Calculated properties

compound  space group  system  theory  remark  result  measured
Li2CdSiSe4  I-42m  -  PET-OMAD-S (machine-learned potential)  without LO-TO splitting  highest optical phonon frequency at Γ 434 cm^-1  -
NaGeSb  P63mc  -1% biaxial strain parallel to (0001)  vdW-DF-cx  -  computed smallest direct gap 0.536 eV  -
Pb3ZnSn2S6  C2/m  -  SevenNet-l3i5 (machine-learned potential)  -  volume per atom 26.0 Å^3/atom  -
PtNi  R-3m  -  DFT (PBEsol)  -  volume per atom 13.0 Å^3/atom  -
MnP  Cmcm  -  DFT (PBEsol)  -  volume per atom 11.1 Å^3/atom  MnP (Pnma): volume 12.34 Å³/atom (diffraction)
Sc2ZrZn3  P4/mmm  -  HSE06 hybrid DFT  -  computed bandgap energy 0.00 eV  -
KAg2BiCl6  R-3  -  PET-MAD-S 1.6 (machine-learned potential)  -  volume per atom 31.0 Å^3/atom  -
MnTiNbAu  P4mm  -  DFT (PBEsol)  -  B_0 156 GPa  -
In2Ga2AlAs5  R3m  -  PET-MAD-S 1.6 (machine-learned potential)  without LO-TO splitting  highest optical phonon frequency at Γ 367 cm^-1  -
LiInS2  P3m1  -  SOGGA  -  single-crystal elastic constant C33 84.92 GPa; single-crystal elastic constant C44 4.13 GPa; Hill-averaged Poisson ratio 0.375  -
LiYSSe  R3m  -  TPSS  -  reciprocal of the direction-averaged inverse hole effective mass 0.820 m₀  -
MgLa2TlN  P4/mmm  -  HSE06 hybrid DFT  -  single-crystal elastic constant C33 95.50 GPa; single-crystal elastic constant C44 64.86 GPa; Hill-averaged Poisson ratio 0.234; longitudinal acoustic velocity (polycrystalline average) 4.341 km/s; S-wave velocity of the polycrystalline material 2.560 km/s; elastic Debye temperature θ_D 293.2 K  -